First-principles data

According to r²SCAN, a (10-13) slab of trigonal BCPSi (space group P3m1) (remark: may be polar) has a surface energy of 2.64 J/m2.
According to r²SCAN, Ca2In (space group Pnma) has a density of 3.36 g/cm³, an energy above competing phases of -2 meV/atom, a cohesive energy of 2.66 eV/atom and a states at Fermi level of 0.65 per eV per atom.
According to r2SCAN with independent particles and HSE06's gap, where absorption reaches 1 per μm, monoclinic Hf2N3Nb3O9Ti (space group P21) (gap: HSE06, wavelength: 589, thickness: 500) has a photon energy at which absorption reaches 1 per μm of 3.68 eV.
According to HSE06+D3, IrSbS3 (space group Pnma) has a formation energy of -0.50 eV/atom.
According to r2SCAN+rVV10, SF4 (space group P2/c) has a magnetic moment of 0.00 μB/atom.
At the r²SCAN level, hexagonal B2Ta (space group P63/mmc) shows a volume of 10.4 Å³/atom. As measured, B2Ta (P6/mmm) has a volume of 8.93 Å³/atom (diffraction).
According to r²SCAN, hexagonal GaLiZn (space group P63/mmc) has a magnetic moment of 0.00 μB/atom.
According to r2SCAN+D4, a (11-20) slab of rhombohedral TaW6 (space group R-3m) has a work function of 4.81 eV.
At the r²SCAN level, a (0001) slab of hexagonal NaNbO2 (space group P63/mmc) shows an ionization potential of 2.73 eV.
According to r2SCAN+U, cubic CaMn3O4 (space group Pm-3m) has a largest atomic moment of 4.29 μB, a magnetisation of 0.00 T and a lead of parallel spins over the best other order of -49 meV per magnetic atom.
According to HSE06, NaGaSnN2 (space group P63mc) has a magnetic moment of 0.00 μB/atom.
At the optB86b-vdW level, rhombohedral S (space group R-3) shows a magnetic moment of 0.00 μB/atom.
At the G0W0 with spin-orbit coupling level, ZnTeO4 (space group P2/c) shows a computed band gap of 3.17 eV.
According to r²SCAN, CuVF5 (space group C2/c) (temperature: 300) (remark: without scattering by spins) has a lattice thermal conductivity in its best direction at 300 K by the Boltzmann equation in r2SCAN of 4.26 W/(m K), a mean lattice thermal conductivity with one isotope of each element at 300 K by the Boltzmann equation in r2SCAN of 3.22 W/(m K), a lattice thermal conductivity along a at 300 K by the Boltzmann equation in r2SCAN of 1.83 W/(m K), a lattice thermal conductivity along b at 300 K by the Boltzmann equation in r2SCAN of 3.60 W/(m K) and a lattice thermal conductivity along c at 300 K by the Boltzmann equation in r2SCAN of 3.11 W/(m K).
At the r²SCAN level, GaF3 (space group R-3c) (temperature: 300) shows a lattice thermal conductivity in its best direction at 300 K by the Boltzmann equation in r2SCAN of 14.95 W/(m K), a mean lattice thermal conductivity with one isotope of each element at 300 K by the Boltzmann equation in r2SCAN of 11.50 W/(m K), a share of the heat-carrying phonons' scattering that is by four-phonon collisions at 300 K by the Boltzmann equation in r2SCAN of 7.2 %, a free path beyond which half of the heat is carried at 300 K by the Boltzmann equation in r2SCAN of 24.2 nm, a lattice thermal conductivity along a at 300 K by the Boltzmann equation in r2SCAN of 9.72 W/(m K) and a lattice thermal conductivity along b at 300 K by the Boltzmann equation in r2SCAN of 9.72 W/(m K).
According to r²SCAN, orthorhombic Ca5In2P6 (space group Pbam) (gap: G0W0, wavelength: 589, thickness: 50) has a computed Kane energy of the transition across the least direct gap of 0.00 eV.
At the r²SCAN level, Ca3Ge3O12Sc2 garnet shows an electrons' distance to the next band at their edge of 1.20 eV, a holes' least distance to the next band, among the states near their edge of 0.00 eV, a hole mass in the lightest direction of 3.68 mₑ, a hole mass in the heaviest direction of 3.68 mₑ, a distance from the holes' edge to the other spin's of 0.00 eV and a holes' distance to the next band at their edge of 0.00 eV.
According to r²SCAN, a (0001) slab of rhombohedral As3CsPt2 (space group R-3m) has a surface energy of 0.10 J/m2.
At the r²SCAN level, the (010) surface of Zn2SnSiN4 (space group Pmn21) shows a surface energy of 1.21 J/m2.
At the G0W0 with spin-orbit coupling level, Cs3Al3Ti4SiO16 (space group P-42m) shows a computed band gap of 7.15 eV.
At the r²SCAN level, rhombohedral N4Tb5Y (space group R-3m) shows a formation energy of -1.53 eV/atom.
At the r2SCAN+D4 level, Sb5Te4 (space group P-3m1) shows a density of 6.53 g/cm³, an energy above competing phases of 60 meV/atom and a states at Fermi level of 0.47 per eV per atom.
At the r²SCAN level, Ca2Cd9Zn8 (space group R-3m) shows a formation energy of -0.09 eV/atom.
At the r²SCAN level, cubic CoTeY (space group F-43m) shows a density of 7.44 g/cm³ and a cohesive energy of 4.42 eV/atom.